[PET-OMat-S (machine-learned potential)] cubic ZrRuS in #216: volume = 17.7 Å³/atom
[HSE] tetragonal Cs2ZnF5 in #123, +2% biaxial strain in the (001) plane: volume = 22.6 Å³/atom
[r²SCAN] orthorhombic tridymite (SiO2) in #20: volume = 14.9 Å³/atom; vs lab value: volume 15.08 Å³/atom (diffraction)
[HSE] L12 MnPt3: volume = 15.0 Å³/atom; vs lab value: volume 14.83 Å³/atom (diffraction)
[r²SCAN] Mg2CdO3 in P-3m1, at 2 GPa: volume = 10.4 Å³/atom
[SG4] Ag2HgSnSTe3 in Cm, at 4 GPa: volume = 26.9 Å³/atom
[PET-OMAD-S (machine-learned potential)] monoclinic AuGeAs2 in #12, at 5 GPa: volume = 18.4 Å³/atom
[r²SCAN] HfTiRuPtSb2 in Cc, +0.8% uniaxial strain along [010]: volume = 20.2 Å³/atom
[r2SCAN+rVV10] orthorhombic Zn2GaNO2 in #36: volume = 11.6 Å³/atom
[GGA-PBEsol] rhombohedral In2Al2P3As in #160: volume = 23.4 Å³/atom
[GGA-PBEsol] trigonal In2Al4P3As3 in #156: volume = 23.2 Å³/atom
[rVV10] monoclinic AlSiTe3 in #12, +1.5% biaxial strain in the (001) plane: volume = 30.8 Å³/atom
[rVV10] monoclinic Sn2TiS6 in #12: volume = 22.5 Å³/atom
[HSE] Ga4Se7S in P1: volume = 26.8 Å³/atom
[HSE] cubic TiW in #227: volume = 16.0 Å³/atom
[r²SCAN] hexagonal ZrO in P-62m: volume = 12.9 Å³/atom; vs lab value: ZrO (Fm-3m): volume 12.33 Å³/atom (diffraction)
[GGA-PBEsol] Hf2CSe in P63/mmc: volume = 15.4 Å³/atom
[r2SCAN+rVV10] orthorhombic Mg2Zn2S3Te in #38, at 3 GPa: volume = 22.1 Å³/atom
[r2SCAN+D3(BJ)-ATM] monoclinic Na2AuCuSe2 in #12: volume = 24.5 Å³/atom
[r²SCAN] rhombohedral Cd2Be2S3Se in #160: volume = 20.4 Å³/atom
[GGA-PBEsol] cubic HfNH in #216: volume = 10.0 Å³/atom
[HSE] orthorhombic Zr2Ti3VO2 in #44: volume = 14.2 Å³/atom
[LDA] cubic Ni4N, -1.6% biaxial strain in the (001) plane: volume = 9.5 Å³/atom
[rVV10] PtZr2S3Se3 in P3m1: volume = 23.3 Å³/atom
[PET-OMAD-S (machine-learned potential)] tetragonal Li2AlGaSe4 in #82: volume = 22.9 Å³/atom
[PET-MAD-S 1.6 (machine-learned potential)] tetragonal SnGe2 in #141: volume = 27.0 Å³/atom
[HSEsol] orthorhombic NbRuNiCu in #47: volume = 12.8 Å³/atom
[r²SCAN] orthorhombic CaPbZr2O6 in #44: volume = 13.6 Å³/atom
[MACE-MPA-0 (machine-learned potential)] rhombohedral CaSc2SnO6 in #146: volume = 12.9 Å³/atom
[r2SCAN+SOC] monoclinic CsRbLi2Zn2S4 in #5: volume = 22.9 Å³/atom
[HISS] monoclinic Fr2Na3I2Cl3 in #8: volume = 36.9 Å³/atom
[HSE] YZrB4 in P6/mmm: volume = 11.0 Å³/atom